Within DFT (PBE), 3C-silicon carbide (F4̄3m) (biaxially strained by +2% in the (111) plane) (remark: without LO-TO splitting) is found to have a maximum zone-center phonon frequency (no LO-TO splitting) of 767 1/cm. As measured, unstrained SiC (3C (zinc blende), F-43m) has a highest zone-centre phonon of 797.5 cm⁻¹ (292 K, FTIR reflectance).
Within PET-OMat-S (machine-learned potential), rhombohedral Hg₄SnSe₄Te (R3m) (remark: without LO-TO splitting) is found to have a maximum zone-center phonon frequency (no LO-TO splitting) of 144 1/cm.
monoclinic ordered Ga₀.₇₅In₀.₂₅N (Cm) was studied in DFT (PBE) (remark: without LO-TO splitting), where its maximum zone-center phonon frequency (no LO-TO splitting) equals 642 1/cm.
A sheet of TaS2 (+3% biaxial strain in its plane) was studied in DFT (PBEsol) (remark: without LO-TO splitting), where its maximum zone-center phonon frequency (no LO-TO splitting) equals 359 1/cm.
matlockite-type SrFBr (P4/nmm) (+3.6% shear strain between [001] and [110]) was studied in DFT (PBEsol) (remark: without LO-TO splitting), where its maximum zone-center phonon frequency (no LO-TO splitting) equals 289 1/cm.
Within PET-MAD-S 1.6 (machine-learned potential), tetragonal BaIn₄Si₃ (P4/mmm) (remark: doubtful: it relaxed to a cell whose proportions differ from the given one's by over 8%; without LO-TO splitting) is found to have a maximum zone-center phonon frequency (no LO-TO splitting) of 295 1/cm.
vacancy-ordered double perovskite potassium hexabromoplatinate(IV) (Fm3̄m) (with the lattice vectors of K₂PtCl₆) was studied in DFT (PBE) (remark: without LO-TO splitting), where its maximum zone-center phonon frequency (no LO-TO splitting) equals 242 1/cm. Measurements on unstrained K2PtBr6 (cubic, Fm-3m) find a highest zone-centre phonon of 251 cm⁻¹ (powder, infrared and INS).
rhombohedral GeSb₂Se₄ (R3m) was studied in r²SCAN+rVV10 (remark: without LO-TO splitting), where its maximum zone-center phonon frequency (no LO-TO splitting) equals 218 1/cm.
ScGaN2 (R-3m) was studied in DFT (PBE) (remark: without LO-TO splitting), where its maximum zone-center phonon frequency (no LO-TO splitting) equals 621 1/cm.
tetragonal ordered PbHf₀.₅Ti₀.₅O₃ (I4mm) (under 2.5 GPa pressure) was studied in DFT (PBEsol) (remark: without LO-TO splitting), where its maximum zone-center phonon frequency (no LO-TO splitting) equals 825 1/cm.
Within DFT (PBEsol), FePI (Pmn21) (remark: without LO-TO splitting) is found to have a maximum zone-center phonon frequency (no LO-TO splitting) of 397 1/cm.
A 2D slab of aluminum antimonide (+1.5% in-plane uniaxial strain perpendicular to the shortest lattice vector) was studied in DFT (PBEsol) (remark: without LO-TO splitting), where its maximum zone-center phonon frequency (no LO-TO splitting) equals 314 1/cm.